First-principles data

- scheelite LuNbO$_{4}$, +0.5% (001) biaxial strain: HSE12s computed energy gap 5.60 eV
- MnFePtGa [F$\bar{4}$3m], in the unit cell of MnFeNiGa: HSE06 computed energy gap 0.00 eV
- P$_{2}$O [Pnma]: HISS computed energy gap 0.00 eV
- As$_{4}$Se$_{5}$ [P2$_{1}$/m]: HISS+SOC computed energy gap 1.87 eV
- beta-Ga$_{2}$O$_{3}$ [C2/m], -1.5% (010) biaxial strain: DD-r²SCANH computed energy gap 5.66 eV; vs expt.: unstrained Ga2O3 (β, C2/m): band gap = 4.85 eV
- Li2CuBiS4 [I-42m]: r²SCAN+SOC (remark: doubtful: the gap is so narrow that the bands may be crossed or inverted) computed energy gap 0.04 eV
- MgCd$_{3}$O$_{4}$ [P$\bar{4}$3m]: PBEsol computed energy gap 0.41 eV
- scheelite LaNbO$_{4}$, -1.5% axial strain in the [001] direction: evGW0@PBEsol computed energy gap 6.48 eV; vs expt.: unstrained LaNbO4 (monoclinic fergusonite, C2/c): band gap = 4.35 eV (powder, UV-vis diffuse reflectance)
- PbCdS$_{2}$ [R$\bar{3}$m]: GW (G0W0@PBEsol) computed energy gap 1.44 eV
- CaV2O6 [C2/m], +0.5% uniaxial strain along [001]: TPSSh computed energy gap 3.90 eV
- Y6MoO12 [R-3]: r2SCAN computed energy gap 2.63 eV
- Sr2AuBi [Fm-3m]: SOGGA computed energy gap 0.27 eV
- CsKS [R-3m]: PBEsol+D3(BJ) computed energy gap 2.26 eV
- BaNiZn [P-6m2]: HSE06 computed energy gap 0.00 eV
- AlSiTe$_{3}$ [C2/m], +0.5% (001) biaxial strain: HSE06 computed energy gap 1.73 eV
- Sc6Ni2RuIr3 [C2/m]: HSE06 computed energy gap 0.00 eV
- Nb$_{2}$VAu [Ama2], in the unit cell of Nb$_{2}$VRh: HSE06 computed energy gap 0.00 eV
- LaLuCu$_{2}$O$_{2}$Se$_{2}$ [P4mm], +1% (100) biaxial strain: HSE06 computed energy gap 2.03 eV
- SrMg$_{2}$PAs [P3m1]: GW (G0W0@HSE06) computed energy gap 2.35 eV
- Nb$_{4}$Ti$_{3}$Mo$_{2}$ [P$\bar{3}$m1]: PBEsol computed energy gap 0.00 eV
- Al$_{5}$P$_{4}$As [R3m]: HSE06 computed energy gap 2.02 eV
- LaPdGa$_{2}$Si [Imm2]: HSEsol computed energy gap 0.00 eV
- AgCrO$_{2}$ [Cmcm]: r2SCAN computed energy gap 1.60 eV; vs expt.: AgCrO2 (R-3m): band gap = 1.68 eV
- TaN$_{2}$F$_{4}$ [P$\bar{1}$]: rVV10 computed energy gap 0.00 eV
- CsLiMgO$_{2}$ [C2/m]: HSE06 computed energy gap 5.02 eV
- YTeBr [Pmmn], (001) in-plane biaxial strain of +2%, no out-of-plane cell relaxation: GW (G0W0@HSE06) computed energy gap 2.81 eV
- NaLiCu$_{2}$S$_{2}$ [Imm2]: HSE06 computed energy gap 1.66 eV
- SrTiO$_{3}$ [Imma]: HISS computed energy gap 4.10 eV; vs expt.: SrTiO3 (cubic perovskite): band gap = 3.25 eV (indirect)
- MgHfZn [I4mm]: LDA computed energy gap 0.00 eV
- LiH$_{2}$N [Cm]: HSE06 computed energy gap 4.00 eV
- YTaN2O [Pmc21]: HSE06 computed energy gap 2.48 eV; vs expt.: YTaN2O (alloy, Pnma): band gap = 2.1 eV (diffuse reflectance)
- Cr3Co4Zn [R-3m]: PBEsol computed energy gap 0.00 eV